{"formula": "Co4Sn3Ge3Te6", "sg": "#148", "case": "temperature: 300", "xc": "r2SCAN", "largest principal value of the r2SCAN BTE lattice thermal conductivity tensor at 300 K [W m-1 K-1]": 3.72, "isotopically pure average lattice thermal conductivity at 300 K (r2SCAN, BTE) [W m-1 K-1]": 3.47, "fractional four-phonon contribution to the inverse lifetime of heat-carrying phonons at 300 K from Boltzmann transport theory at the r2SCAN level [%]": 6.0, "r2SCAN BTE mean free path Λ_50 at 50% thermal conductivity accumulation at 300 K [nm]": 84.1, "a-axis lattice thermal conductivity at 300 K (r2SCAN, phonon BTE) [W m-1 K-1]": 3.24, "b-axis κ_l at T = 300 K obtained by solving the BTE with the r²SCAN functional [W m-1 K-1]": 3.24}
{"formula": "PS2", "sg": "P-3m1", "xc": "r2SCAN+rVV10", "formation energy [eV atom⁻¹]": -0.04}
{"formula": "HgInO2", "sg": "#166", "xc": "r2SCAN", "formation energy [eV atom⁻¹]": -1.11}
{"formula": "BeAl2SiO6", "sg": "#137", "xc": "HSE06", "computed smallest direct gap [eV]": 7.88}
{"formula": "ZnSi36C36(0001) surface", "sg": "#164", "xc": "r2SCAN", "workfunction [eV]": 3.96}
{"formula": "Mg9Ni16O32", "sg": "R3", "case": "temperature: 300", "xc": "Boltzmann equation in r2SCAN+U", "remark": "without scattering by spins", "orientation-averaged phonon thermal conductivity at T = 300 K from r²SCAN+U Boltzmann transport calculations [W m-1 K-1]": 6.85, "κ_lat along the lowest-conductivity axis (T = 300 K, BTE, r²SCAN+U) [W m-1 K-1]": 6.51, "lattice thermal conductivity anisotropy κ_max/κ_min at 300 K (r2SCAN+U, BTE)": 1.16}
{"formula": "SnSb2", "sg": "#129", "xc": "r2SCAN+rVV10", "plasma frequency anisotropy ω_p,mid/ω_p,max along the principal axes": 0.76, "solar absorptance of a flat surface [%]": 12, "visible light transmission (VLT) at 10 nm film thickness [%]": 16, "plasmonic quality factor −ε_1/ε_2 at 633 nm": 2.18, "power reflection coefficient at 633 nm [%]": 88, "polarization contrast in reflectance at 633 nm [points]": 1}
{"formula": "LaB3O6", "sg": "#9", "xc": "HSE06", "computed smallest direct gap [eV]": 7.08, "theoretical density [g cm⁻³]": 4.71, "decomposition energy (negative if stable) [meV atom⁻¹]": 53, "measured": "LaB3O6 (monoclinic, C2/c): density 4.18 g/cm³ (single crystal)"}
{"formula": "1T-CrTe2", "sg": "#164", "xc": "r2SCAN", "remark": "the magnetic order is undecided", "total magnetic moment per atom [μB per atom]": 0.86, "measured": "saturation moment per atom 0.5667 μB"}
{"formula": "GaAlSb2", "sg": "#160", "xc": "strained cells' stresses (r2SCAN+rVV10)", "P-wave modulus (AMSET input) [GPa]": 101}
{"formula": "LaPt3Se4", "sg": "#223", "xc": "r2SCAN", "G-modulus [GPa]": 30, "Young's modulus (Y) [GPa]": 82}
{"formula": "Na2CuZrO4", "sg": "#12", "xc": "derived from displacements and Berry phases for the dielectric response (r2SCAN+U)", "frequency of the softest polar mode [cm⁻¹]": 131}
{"formula": "HfZrO4", "sg": "#119", "xc": "HSE06", "computed smallest direct gap [eV]": 5.60}
{"formula": "PdZnAs", "sg": "#216", "xc": "a learned potential, on a structure that the potential relaxed and DFT didn't", "volume after relaxation with a machine-learning interatomic potential instead of DFT [Å^3/atom]": 17.15, "MLFF formation energy E_form of the MLFF-optimised structure without DFT re-optimisation [eV atom⁻¹]": -0.325, "machine-learned force field energy above the hull of competing phases (MLFF-optimised geometry, not optimised by DFT) [meV atom⁻¹]": 151}
{"formula": "Cu7Be6(130) surface", "sg": "#83", "xc": "r2SCAN", "specific surface energy [J/m^2]": 1.98}
{"formula": "Co6Ni9Ga", "sg": "#166", "xc": "r2SCAN", "theoretical density [g cm⁻³]": 9.19, "decomposition energy (negative if stable) [meV atom⁻¹]": 77, "cohesive energy [eV atom⁻¹]": 4.58, "N(E_F) [per eV per atom]": 1.09}
{"formula": "BaPd4Sb4(001) surface", "sg": "#87", "xc": "r2SCAN", "workfunction [eV]": 4.15}
{"formula": "SiC", "sg": "P6cc", "xc": "r2SCAN", "max. k_t² [%]": 0.4, "maximum longitudinal piezoelectric strain coefficient [pC/N]": 1.0, "piezoelectric coefficient e_33 along the direction of its maximum [C/m2]": 0.41, "largest thin-film transverse piezoelectric coefficient e31,f [C/m2]": 0.23, "maximum longitudinal piezoelectric voltage coefficient [mV m/N]": 11.9, "maximum energy harvesting figure of merit e31,f²/ε [GPa]": 0.6}
{"formula": "BaWRe2N6", "sg": "Amm2", "xc": "r2SCAN", "total magnetic moment per atom [μB per atom]": 0.00}
{"formula": "InAlSb2", "sg": "#122", "xc": "HSE06", "computed smallest direct gap [eV]": 1.34}
{"formula": "CsRbCdSnTe4", "sg": "#43", "xc": "evGW0 from r2SCAN", "evGW0 direct band gap [eV]": 2.19}
{"formula": "Ti3Ru3As2P(21-31) surface", "sg": "#189", "xc": "r2SCAN+rVV10", "specific surface energy [J/m^2]": 2.01}
{"formula": "Al4O3(AsO4)2", "sg": "#2", "case": "temperature: 300", "xc": "Boltzmann equation in r2SCAN+D4", "isotropic average of the lattice thermal conductivity tensor at 300 K (Boltzmann transport, r2SCAN meta-GGA) [W m-1 K-1]": 5.71, "lowest directional κ_L at 300 K (r2SCAN+vdW) [W m-1 K-1]": 2.54, "ratio of largest to smallest principal lattice thermal conductivity at 300 K from the phonon Boltzmann equation at the r²SCAN level": 3.11, "r2SCAN+vdW average phonon linewidth-to-frequency ratio at 300 K [%]": 1.9, "ratio of coherence conductivity κ_c to total lattice thermal conductivity κ_L at 300 K (BTE with the r2SCAN functional) [%]": 7.28}
{"formula": "chalcopyrite-type CuInTe2", "xc": "HSE06+D3", "computed VBM–CBM gap [eV]": 1.21, "measured": "band gap 1.06 eV"}